Calculated properties

crystal & symmetry & system & experiment & functional & remark & result \\
\hline
TiPo & P6₃/mmc & - & a = 3.992, c = 6.569 Å (diffraction) & r2SCAN & - & length of lattice vector a 3.824 angstrom; lattice parameter c 7.446 angstrom \\
Fr-Tl-In compound FrTl₂In & P2₁/m & neutral Tl vacancy defect (site 2 of 2), 32 atoms/cell & - & r2SCAN & - & average DOS within approximately ±0.4 eV of the Fermi level 0.442 states/eV per atom \\
zirconium palladium hydride Zr₂PdH₂ & I4/mmm & - & - & HSE06 & - & calculated band gap 0.00 eV \\
Ca-Au-In compound CaAu₂In₂ & I4/mmm & (100) slab, 8.6-Å-thick slab & - & r2SCAN+D3(BJ)-ATM & - & work function φ 3.95 eV \\
Ti5WRu4 & P4/mmm & neutral Ti vacancy (site 1 of 3), 40-atom cell, from the pure elements & - & PBEsol & - & ΔEf 4.38 eV \\
Mn-Co-Zn compound Mn₂CoZn & P4mm & - & - & MACE-MPA-0 (machine-learned potential) & - & lowest zone-center optical phonon frequency (negative if imaginary) 152.2 cm^-1 \\
uranium cobalt phosphide UCoP₂ & P4/nmm & (100) slab, 7.3-Å-thick slab & - & PBEsol & - & work function φ 3.97 eV \\
ordered BaZr₀.₅Ti₀.₅O₃ & Fm-3m & Sb at the Ti position, 1/4 substitution & - & BEEF-vdW & doubtful & total spin moment ms of the cell 0.261 μB; largest single-site spin moment (m_max) 0.068 μB \\
La-Rh-In compound La₂Rh₂In & Cmce & - & - & SevenNet-l3i5 (machine-learned potential) & doubtful: it relaxed to a cell whose proportions differ from the given one's by over 8% & formation energy from the elements -0.75 eV per atom \\
Ba6Au3SbAs2 & Immm & - & - & HSE06 & - & volume 33.0 Å3/atom \\
ordered SrZr₀.₅Ti₀.₅O₃ & C2/m & neutral O vacancy defect (4-fold site), 30 atoms/cell & - & r2SCAN+rVV10 & - & total spin moment ms of the cell 1.955 μB; largest single-site spin moment (m_max) 0.260 μB \\
hafnium telluride HfTe₅ & Cmcm & Pb at the Hf position, 1/6 substitution & - & rVV10 & - & length of lattice vector a 4.099 angstrom; unit-cell edge length b 14.97 angstrom; lattice parameter c 13.89 angstrom; average bond length at the dopant site (8 nearest neighbors) 3.301 angstrom; change in average atomic volume 2.939 % \\
Sn3Ge9Si2 & P1 & neutral Ge vacancy (site 4 of 9), 28-atom cell, from the pure elements & - & r2SCAN & - & ΔEf 2.35 eV \\
La3Co2Ge4 & C2/m & (010) surface, 4.2 Å film & - & BEEF-vdW & doubtful: it includes the strain energy of another functional's geometry & surface energy per unit area 1.07 J m⁻² \\
nickel gold indium antimonide Ni₂AuInSb & P3m1 & (11-20) slab, 8.5-Å-thick slab & - & r2SCAN+rVV10 & - & average DOS within approximately ±0.2 eV of the Fermi level 0.522 states/eV per atom \\
Pt-Cu-In compound Pt₆CuIn & P4/mmm & neutral Pt on the In site, 32 atoms/cell & - & OFR2 & doubtful: the average over energy may be far from the value at the Fermi level itself, and can even change the other way & average DOS within approximately ±0.4 eV of the Fermi level 0.890 states/eV per atom \\
CsHSe & R3m & neutral H interstitial, 36-atom cell, from the pure elements & - & r2SCAN+D3(BJ) & doubtful: it includes the strain energy of another functional's geometry & ΔEf 1.27 eV \\
Nb-Mo-Pt compound NbMo₂Pt & P4₂/mmc & neutral Mo on the Pt site, relative to the pure elements, supercell of 32 atoms & - & AM05 & doubtful: it includes the strain energy of another functional's geometry & ΔEf 0.78 eV \\
BeZnS2 & I-42d & Ga substituting for Zn, 1 in 8 & - & r2SCAN & - & length of lattice vector a 5.187 angstrom; lattice parameter c 10.13 angstrom; average bond length at the dopant site (4 nearest neighbors) 2.448 angstrom; change in average atomic volume 1.237 % \\
lanthanum iridium germanide LaIrGe₂ & Cmcm & - & - & rev-vdW-DF2 & - & average DOS within approximately ±0.2 eV of the Fermi level 0.522 states/eV per atom \\
Li₉Cs₆S₂Br₁₃ & P1 & middle impurity pair & - & LDA & doubtful: it includes the strain energy of another functional's geometry & binding energy Eb of the defect pair (negative for attraction) -2.282 eV \\
ordered HfTa₀.₅Nb₀.₅O₄ & Cmm2 & neutral O vacancy defect (site 3 of 4), 24 atoms/cell & - & HSE06 & doubtful: the average over energy may be far from the value at the Fermi level itself, and can even change the other way & average DOS within approximately ±0.4 eV of the Fermi level 0.167 states/eV per atom \\
CuBa₂O₂F₂ & I4/mmm & neutral Ba on the Cu site, 35 atoms/cell & - & HSE06 & - & average DOS within approximately ±0.4 eV of the Fermi level 0.059 states/eV per atom \\
Mo₃S₂SeTe₃ & Cm & In at the Mo position (next to 1 S, 2 Se and 3 Te), 1/15 substitution & - & LDA & - & calculated energy separation between the highest filled and lowest empty states 0.000 eV \\